* Cd5Hg2Se7 [No. 160]: HSE calculated band gap 0.8 eV
* Ti6AgAu [No. 200]: MS2 (remark: doubtful: it includes the strain energy of another functional's geometry) energy of formation -0.2 eV/atom
* C2Cl4N3As [No. 63]: DFT-LDA mean electron mass 1.43 m_e
* LaC2 [C2/m]: r²SCAN volume 16 Å³/atom; vs experiment: LaC2 (I4/mmm): volume = 16.95 Å³/atom (diffraction)
* Sr2Ni3ZnGe4 [P-4m2]: HSE calculated band gap 0.0 eV
* Zr3GaN [Cmcm], -1% uniaxial strain along [001]: GGA-PBEsol volume 17 Å³/atom
* C24H14N2O2Te2 [P21/c]: mBEEF (remark: doubtful: it includes the strain energy of another functional's geometry) energy of formation 0.0 eV/atom
* CdHgZnS3 [No. 156]: MACE-MPA-0 (machine-learned potential) bulk modulus 53 GPa
* CuGe2As3 [No. 44]: GGA-PBEsol (remark: doubtful: the average over energy may be far from the value at the Fermi level itself, and can even change the other way) density of states within about 0.2 eV of the Fermi level 0.117 states/eV per atom
* Ta2O5 [Pmmn], -0.5% uniaxial strain along [100]: GGA-PBEsol energy relative to the unstrained cell 0.310 meV/atom, uniaxial stress, positive in tension -1.298 GPa
* SiNH6F [No. 160], at a pressure of 0.5 GPa: HSE06+D3 onset of strong absorption (10 per μm) 8.074 eV, reflectance at 589 nm 3.986 %, refractive index at 589 nm 1.499, extinction coefficient at 589 nm 0.000, refractive index at 193 nm 1.676, extinction coefficient at 193 nm 0.000
* Zn3BeN2O [No. 123]: MACE-MPA-0 (machine-learned potential) bulk modulus 148 GPa